Crystal	Space group	System	experiment	Functional	Remark	Result
MoSiC2	R3m, rhombohedral	-	-	PBEsol	-	compression modulus 224 GPa
LiI	P6_3/mmc, hexagonal	-	-	PBEsol	-	lowest optical-branch frequency at the BZ center (negative for an imaginary mode) 60.71 cm-1
hexagonal WC	-	ε_biax = +0.75% in the (10-10) plane	-	PBEsol	without LO-TO splitting	top zone-centre optical mode 613 cm-1
alpha-Sn	-	uniaxial strain ε = +2% along [111]	unstrained Sn (Fd-3m): volume 34.19 Å³/atom (diffraction)	PBE	-	volume 37.7 Å^3/atom
LuAuGe	P6_3mc, hexagonal	-	-	r2SCAN	doubtful	average DOS within approximately ±0.2 eV of the Fermi level 0.106 states/eV per atom
LiPt	P-6m2, hexagonal	-	-	PBEsol	-	Debye temperature from elastic constants 300.6 K
antifluorite K2Te	-	ε_biax = +1% in the (001) plane	-	GW (G₀W₀@PBEsol)	-	calculated band gap Eg 3.62 eV
BaPd	Cmcm, orthorhombic	-	-	PBEsol	-	volume 28.9 Å^3/atom
VMo2B6	R-3m, rhombohedral	-	-	PET-OMAD-S (machine-learned potential)	-	Debye temperature from elastic constants 849.1 K
AgCu2Al	P-6m2, hexagonal	-	-	rev-vdW-DF2	-	average DOS within approximately ±0.2 eV of the Fermi level 0.355 states/eV per atom; Fermi-surface average of vF 9.339 10⁵ m/s
CdTe	-	ε_biax = -1.2% in the (001) plane	unstrained CdTe (zincblende, F-43m): band gap 1.4 eV	PBE	-	calculated band gap Eg 0.56 eV
HfZrC2	P4/mmm, tetragonal	-	-	PBEsol	-	average DOS within approximately ±0.2 eV of the Fermi level 0.142 states/eV per atom; directionally averaged bare plasma frequency 3.256 eV; in-plane Drude plasma frequency 3.259 eV; intraband plasma energy for polarisation parallel to the c axis 3.252 eV; (ρλ)_avg over directions 29.68 10⁻¹⁶ Ω m²; ρλ perpendicular to the c-axis 29.86 10⁻¹⁶ Ω m²